Simulation summary

half-Heusler CoZrAs
functional: HSEsol
calculated band gap: 1.8 eV

Ni₃PtGeSi₃ (No. 6), uniaxial strain ε = -3% along [100]
functional: DFT (LDA)
calculated band gap: 0.0 eV

Ba2PCl (R-3m)
functional: DFT-PBEsol
calculated band gap: 1.0 eV

CsNbO3 (P4mm)
functional: HSE06@PBE
calculated band gap: 3.5 eV

2H-CuAlO2 (P63/mmc), -1% biaxial strain in the (0001) plane
functional: DFT-HSE06
calculated band gap: 3.5 eV

GaBiN₂ (No. 166)
functional: optB88-vdW
calculated band gap: 0.0 eV

HfLaNO₂ (No. 51)
functional: B3LYP
calculated band gap: 2.8 eV
lab value: HfLaNO2 (Pnma): band gap 3.35 eV

beta-BiAgSe₂, biaxial ε_∥ = -2.4%, (112̄0) plane
functional: DFT-PBEsol
calculated band gap: 0.0 eV
lab value: unstrained BiAgSe2 (P-3m1): band gap 0.6 eV (at an unstated temperature)

HfS₂ (No. 205)
functional: LDA (VWN)
calculated band gap: 0.3 eV
lab value: HfS2 (P-3m1): band gap 1.9 eV

TiHfPb₂O₆ (No. 225), biaxial ε_∥ = +1.5%, (001) plane
functional: GW (G0W0 from PBE)
calculated band gap: 2.6 eV

Co₅Ge₂Si₃ (No. 123), biaxial ε_∥ = +0.75%, (001) plane
functional: DFT-PBEsol
calculated band gap: 0.0 eV

Al3B5N8 (Cm)
functional: HSE06@PBE
calculated band gap: 4.7 eV

Pt₃Mg₃As₄ (No. 215)
functional: DFT-PBE
calculated band gap: 0.0 eV

Co4Ni4Ge3Si5 (Pm)
functional: DFT-r2SCAN
calculated band gap: 0.0 eV

antifluorite K₂Se (No. 225)
functional: PBE0@PBE
calculated band gap: 3.9 eV

Sc₇Mg (No. 187), biaxial ε_∥ = -2.4%, (0001) plane
functional: DFT-PBEsol
calculated band gap: 0.0 eV

In₂O₃ (No. 164)
functional: DFT-PBEsol
calculated band gap: 0.7 eV
lab value: In2O3 (cubic, Ia-3): band gap 2.8 eV (direct)

baddeleyite-type HfO₂, biaxial ε_∥ = +2%, (001) plane
functional: HSE06@PBE
calculated band gap: 5.7 eV
lab value: unstrained HfO2 (monoclinic, P21/c): band gap 5.7 eV

PbHfBa₂O₆ (No. 123)
functional: RPBE
calculated band gap: 0.6 eV

ilmenite AgSbO₃ (No. 148)
functional: DFT-HSE06
remark: doubtful: the step to a band edge, which was taken from another method's bands, may not hold here
calculated band gap: 1.6 eV
lab value: band gap 2.5 eV (ilmenite, ceramic, 300 K, spectroscopic ellipsometry)

GeSi₃ (No. 8)
functional: GFN1-xTB (tight binding)
calculated band gap: 0.4 eV

MoSSe (No. 187), uniaxial strain ε = -2.4% along [11̄00]
functional: DFT (LDA)
calculated band gap: 0.8 eV
lab value: MoSSe (Janus 1H monolayer, P3m1): optical gap 1.75 eV (monolayer, 77 K, photoluminescence)

Al₃In₂NP₄ (No. 8), biaxial ε_∥ = +1%, (010) plane
functional: HSE06@PBE
calculated band gap: 1.2 eV

LiAlTe2 (R3m)
functional: rev-vdW-DF2
calculated band gap: 0.3 eV